Calculated properties

According to HSE06+D4, ordered MgCl₁.₅Br₀.₅ (P6̄m2) has a calculated Eg of 4.20 eV.
According to HSE06, cubic perovskite HfO₃Pb has a calculated smallest valence-to-conduction band gap at the same k-point of 3.534 eV. In the lab, HfO3Pb (perovskite, Pbam) shows a band gap of 3.4 eV (optical measurement).
According to PET-OMat-S (machine-learned potential), As₂BIn₃P₂ (Pm) (remark: without LO-TO splitting) has a top zone-centre optical mode of 551 cm⁻¹.
At the HSE03 level, S₂Te₂VW (P3m1) (+4.5% (0001) biaxial strain) shows a calculated Eg of 0.00 eV.
At the PET-OMat-S (machine-learned potential) level, CoNiSi₄ (P4/mmm) shows a V/N of 12.9 Å³/atom.
At the PBE level, ordered LiTa₀.₅Nb₀.₅O₃ (R3̄) (under uniaxial strain of +3% in the [0001] direction) shows a total energy per atom referenced to zero strain of 6.399 meV atom⁻¹ and a uniaxial normal stress (compression negative) of 6.603 GPa.
According to PBEsol, HfNTi (Cmmm) (under uniaxial strain of -2% in the [010] direction) has a calculated Eg of 0.00 eV.
At the rev-vdW-DF2 level, ReS₄Ti (P6̄m2) (under an applied pressure of 2 GPa) shows an electronic density of states near the Fermi level (within about 0.2 eV) of 0.737 states/eV per atom.
According to r2SCAN, ordered Sn₀.₅Si₀.₅O₂ (P2) (+0.8% (010) biaxial strain) has a CBM effective mass of 0.48 m₀.
According to PET-OMat-S (machine-learned potential), ordered Ga₁.₅Al₀.₅O₃ (R3) (+1.5% (0001) biaxial strain) has a total energy per atom referenced to zero strain of 5.878 meV atom⁻¹ and an average in-plane normal stress (+ tensile, − compressive) of 6.377 GPa.
At the PBEsol level, Sr2HfZrO6 (Pmna) shows a density ρ of 6.606 g/cc, a mean distance to the closest neighbouring atom of 2.158 Å, a unit-cell edge length a of 5.778 Å, a b of 8.118 Å and a c of 5.798 Å.
According to PW91, AlO₄ScZn (R3m) has a CBM effective mass of 0.41 m₀.
At the PBEsol level, PbSeSn₄Te₄ (I4/mmm) shows a unit-cell edge length a of 4.419 Å, a c of 31.28 Å, a density ρ of 6.913 g/cc, a mean distance to the closest neighbouring atom of 3.085 Å, a minimum first-shell distance around Se of 2.985 Å and a maximum distance from Se to its first-shell neighbors of 3.125 Å.
According to MACE-MPA-0 (machine-learned potential), Ca₂H₆Os (Fm3̄m) has a G_Hill of 41.15 GPa, a Young's modulus (Voigt–Reuss–Hill average) of 100.7 GPa, an elastic stiffness coefficient c11 of 117.8 GPa, an elastic stiffness coefficient c12 of 31.92 GPa, an elastic stiffness coefficient c44 of 40.01 GPa and a Poisson's ratio (Voigt–Reuss–Hill average) of 0.223.
According to PBEsol, TlInSSe (R3m) has a frequency of the lowest Γ-point optical mode (negative values denote imaginary frequencies) of 45.16 cm⁻¹.
According to PBEsol, ordered BaHf₀.₅Zr₀.₅O₃ (P4/mmm) has an incompressibility of 169 GPa.
According to PBEsol, GeHgNi₂ (Fm3̄m) has an electronic density of states near the Fermi level (within about 0.2 eV) of 0.548 states/eV per atom and an average vF of 5.315 10⁵ m/s.
According to r2SCAN, ordered ZrS₀.₂₅Se₁.₅Te₀.₂₅ (P3m1) has an electronic density of states near the Fermi level (within about 0.4 eV) of 0.119 states/eV per atom.
According to LDA, ordered HfS₀.₅Se₁.₅ (P3m1) (remark: doubtful: it includes the strain energy of another functional's geometry) has a formation energy from the elements of -1.47 eV per atom.
According to optB88-vdW, NaNbO2S (P4/mmm) (at 5 GPa) has a calculated Eg of 0.96 eV.
According to PET-OMat-S (machine-learned potential), AlBFe₃ (Pm3̄m) has a V/N of 11.0 Å³/atom.
At the TPSS level, TiRu (Pm-3m) (on the lattice of TiCo) shows an electronic density of states near the Fermi level (within about 0.2 eV) of 0.248 states/eV per atom and an average vF of 7.931 10⁵ m/s.
According to r2SCAN, a sheet of WMoO6 (+1% biaxial strain in its plane) (remark: doubtful) has an IP of 9.21 eV.
At the r²SCAN+D3(BJ) level, Te-I (+0.75% (0001) biaxial strain) shows a frequency of the lowest Γ-point optical mode (negative values denote imaginary frequencies) of 88.90 cm⁻¹.